## ErZnGa (No. 186)
PBEsol, quasi-harmonic to first order results
mean linear thermal expansion at 300 K by PBEsol: 13.1 10⁻⁶/K
mean linear thermal expansion from 300 to 1000 K by PBEsol: 13.5 10⁻⁶/K
mean Grüneisen parameter at 300 K by PBEsol: 1.56
thermal pressure coefficient at 300 K by PBEsol: 3.31 MPa/K

## KAlSn (No. 194)
DFT-r2SCAN results
density: 3.02 g/cm³
energy above competing phases: 54 meV/atom
cohesive energy: 2.76 eV/atom

## CsAu(OH)2 (No. 5)
DFT-r2SCAN results
net magnetic moment: 0.00 μB per atom

## RuSi4 (No. 166)
DFT-r2SCAN results
volume: 16.0 Å³ per atom

## CaSiB (No. 187)
DFT-r2SCAN results
net magnetic moment: 0.00 μB per atom

## Cs2Li(OH)3 (No. 189)
DFT-r2SCAN results
density: 3.45 g/cm³
cohesive energy: 3.42 eV/atom

## KAuS2 (C2/m), gap: HSE06, wavelength: 589, thickness: 500
r2SCAN with spin-orbit coupling, by independent particles and with the shift to HSE06's gap, at long wavelengths results
long-wave refractive index by independent particles with spin-orbit coupling: 2.38
long-wave birefringence by independent particles with spin-orbit coupling: 1.012

## Ca3N2H4 (No. 166), temperature: 300, carriers: electrons, doping: 19
strained cells' stresses (r2SCAN+rVV10) results
longitudinal modulus, as AMSET was given it: 123 GPa

## Ba2BiSb2 (No. 71)
DFT-r2SCAN results
volume: 37.3 Å³ per atom
experiment: volume 36.55 Å³/atom (293 K, diffraction)

## CaTl5PbH (P4/nmm), wavelength: 633, thickness: 10
r2SCAN+rVV10, for the best-conducting or the mean polarisation results
energy of the lowest plasmon for the best-conducting or the mean polarisation: 10.11 eV

## rhombohedral SbI3
r2SCAN+rVV10 results
remark: without LO-TO splitting
highest zone-center phonon frequency: 165 cm⁻¹
experiment: highest zone-centre phonon 177 cm⁻¹ (powder, Au mode, dispersed in Nujol, infrared absorption)

## Li5BaCu3 (No. 191)
DFT-r2SCAN results
largest atomic moment: 0.14 μB
magnetisation: 0.05 T
size of the spin polarisation at Fermi level: 16 %
lead of parallel spins over the best other order: 35 meV per magnetic atom